| compound | space group | case | theory | remark | result | experiment |
|---|---|---|---|---|---|---|
| Y3Pt4Al7 | C2/m, monoclinic | (112) surface | the study of adsorption in HSE06 (starting from r2SCAN's structures) | - | CO adsorption energy (HSE06) -1.29 eV | - |
| Y2Th4SnSe12 | C2/m, monoclinic | - | r2SCAN meta-GGA | - | bulk elastic modulus 21 GPa | - |
| PbNbF6 | R-3m, rhombohedral | - | r2SCAN meta-GGA | - | mass per unit volume 3.95 g cm⁻³; cohesive energy of the solid 4.79 eV/atom | - |
| Zn16SiTe15 | I-43m, cubic | - | r2SCANh | - | formation enthalpy -0.50 eV/atom | - |
| SnSi2O6 | C2/c, monoclinic | (11-1) surface | r2SCAN meta-GGA | - | E_surf 1.13 J/m^2 | - |
| La3SnSb4S12 | P1, triclinic | - | r2SCAN+rVV10 | the magnetic order is undecided | net magnetic moment μ 0.05 μ_B/atom | - |
| Zn4B6O13 | I-43m | - | HSE06 with spin-orbit coupling where it matters, over all directions | - | average electron effective mass 0.68 mₑ | - |
| Sr2SF2 | I4/mmm, tetragonal | - | r2SCAN+rVV10 | - | bulk elastic modulus 61 GPa | - |
| BaIr2O6 | P-31m | - | r2SCAN meta-GGA | - | bulk elastic modulus 96 GPa | - |
| Pb2Co3VF12 | R3, rhombohedral | - | HSE06 hybrid DFT | - | net magnetic moment μ 0.00 μ_B/atom | - |
| CaPbMgTe3 | P3m1 | (01-13) surface | r2SCAN meta-GGA | - | E_surf 0.33 J/m^2 | - |
| Hf6Ge5 | Ibam, orthorhombic | - | r2SCAN meta-GGA | - | bulk elastic modulus 137 GPa | - |
| GeO2 | I41/amd, tetragonal | (213) surface | r2SCAN meta-GGA | - | E_surf 1.14 J/m^2 | - |
| Pb12Ti11TcO35F | P1, triclinic | pH: 7 | a Pourbaix diagram (r2SCAN, with tabulated energies of ions and oxides) | - | Pourbaix decomposition energy at pH 7 and 1.23 V 0.09 eV/atom; atomic fraction lost to dissolution or gas evolution at pH 7 and 1.23 V (excluding O and H) 8 %; volume of O-bearing solid corrosion products normalized to the volume of material consumed (pH 7, 1.23 V) 1.0 | - |
| TlHoO2 | R-3m, rhombohedral | - | HSE06 hybrid DFT | 4f levels left out | calculated smallest direct band-gap energy Eg,dir 2.31 eV; calculated fundamental gap including spin–orbit effects 2.09 eV | - |
| AcAl2 | Imma, orthorhombic | - | r2SCAN meta-GGA | - | formation enthalpy -0.39 eV/atom | - |
| RbZn2GaS4 | C2/c, monoclinic | As atom occupying a S lattice site | r2SCAN, against HSE06's band edges | - | donor depth below Ec 2.84 eV; acceptor ionization energy 1.76 eV; depth of the defect's deepest level from the nearer band edge 1.75 eV; defect-related photoluminescence (PL) peak energy 1.34 eV; classical capture barrier height in the configuration coordinate diagram 1.06 eV | - |
| SnS2 | R-3m, rhombohedral | - | G0W0 with spin-orbit coupling | - | calculated energy band gap 2.48 eV | SnS2 (P-3m1): band gap = 2.1 eV (n-type) |
| KNaCaSnO4 | I-4, tetragonal | - | HSE06 hybrid DFT | - | formation enthalpy -1.92 eV/atom | - |
| Hf3GaC2 | P-3m1 | - | r2SCAN meta-GGA | - | bulk elastic modulus 167 GPa | - |
| YMg5SiH | P4/nmm, tetragonal | - | r2SCAN meta-GGA | - | V/N 19.3 Å³/atom | - |
| MnAl3Cr4O12 | P-1 | - | r2SCAN+U | - | V/N 9.3 Å³/atom | - |
| CaSmAlTiO6 | Pc | - | r2SCAN meta-GGA | - | V/N 10.8 Å³/atom | - |
| Y2Hf7N10 | C2/m, monoclinic | (001) surface | r2SCAN meta-GGA | - | E_surf 1.06 J/m^2 | - |